weissbergite (TlSbS2) (P-1): theory against experiment

Static dielectric constant. Calculations give 46.3 with DFT-LDA, 59.5 with HSEsol, 49.6 with DFT (PBE), 69.9 with r2SCANh, 45.8 with r2SCAN+D4, 57 with r2SCAN meta-GGA, 46.3 with r2SCAN+rVV10, 41.8 with PBE+D3, 46.3 with r2SCAN and r2SCAN+rVV10, 48.3 with r2SCAN+D3 and 45.8 with DFT (PBEsol). Measurements give 11.891 (300 K).

Density. Calculations give 6.38 g/cm³ with HSE06+D3, 5.5 g/cm³ with DFT (PBE), 6.06 g/cm³ with r2SCAN+rVV10, 5.637 g/cm³ with HSE06 hybrid DFT and 5.79 g/cm³ with r2SCAN meta-GGA. Experiment gives 5.79 g/cm³ (weissbergite).

Electronic dielectric constant. Calculations give 9.03 with r2SCAN+D3, 8.54 with r2SCAN, on the r2SCAN+D4 structure, 9.17 with r2SCAN and r2SCAN+rVV10, 10.1 with r2SCAN+rVV10 with independent particles and r2SCAN+rVV10's gap, on the r2SCAN+rVV10 structure, 7.43 with HSE06 hybrid DFT, 7.3 with PBE0, 7.17 with r2SCAN0, 8.84 with r2SCAN+rVV10 with independent particles and G0W0's gap, on the r2SCAN+rVV10 structure, 8.84 with DFT (PBE), 8.39 with r2SCAN meta-GGA, 14.2 with DFT-LDA, 9.35 with r2SCAN+rVV10 shifted to the HSE06 gap, 7.81 with r2SCANh and 12.2 with DFT (PBEsol). Experiment gives 10.732 (300 K, refractive index dispersion).

Volume. Calculations give 25.37 Å³/atom with HSE06+D3, 27.58 Å³/atom with SCAN, 25.75 Å³/atom with DFT (PBEsol), 26.76 Å³/atom with optB86b-vdW, 28.01 Å³/atom with r2SCANh, 24.47 Å³/atom with DFT-LDA, 27.96 Å³/atom with r2SCAN meta-GGA, 26.28 Å³/atom with PBE+D3, 28.74 Å³/atom with HSE06 hybrid DFT, 28.7 Å³/atom with PBE0, 30.86 Å³/atom with BEEF-vdW, 27.54 Å³/atom with r2SCAN+D4, 27.08 Å³/atom with MS2 and 29.48 Å³/atom with DFT (PBE). Experiment gives 26.66 Å³/atom (diffraction).

Direct gap. Calculations give 1.88 eV with HSE06, on the r2SCAN+rVV10 structure, 1.01 eV with DFT (PBEsol), 0.75 eV with DFT-LDA, 1.43 eV with DFT (PBE), 2.04 eV with revPBE, 1.66 eV with r2SCAN-L, 2.86 eV with PBE0, 1.67 eV with r2SCAN, corrected for spin-orbit coupling, 2.51 eV with PBE0, on the r2SCAN+rVV10 structure, 2.70 eV with r2SCAN0, on the r2SCAN+rVV10 structure, 1.84 eV with HLE17, on the r2SCAN+rVV10 structure, 1.74 eV with r2SCAN meta-GGA, 2.09 eV with HSE06 hybrid DFT and 1.69 eV with HSE06+D3. Measurements give 1.69 eV (smallest direct gap, 300 K, reflectivity).

Band gap. Calculations give 0.75 eV with DFT-LDA, 2.68 eV with r2SCAN0, on the r2SCAN+rVV10 structure, 1.00 eV with DFT (PBEsol), 2.81 eV with PBE0, 1.80 eV with HLE17, on the r2SCAN+rVV10 structure, 2.35 eV with GLLB-SC, on the r2SCAN+rVV10 structure, 2.97 eV with r2SCAN0, 2.06 eV with HSE06 hybrid DFT, 1.41 eV with DFT (PBE), 2.29 eV with PBEsol-1/2, on the r2SCAN+rVV10 structure, 1.74 eV with sX-LDA, 1.82 eV with HSEsol, 1.35 eV with OFR2 and 1.08 eV with vdW-DF3-opt2. Experiment gives 1.56 eV (300 K, indirect, reflectivity).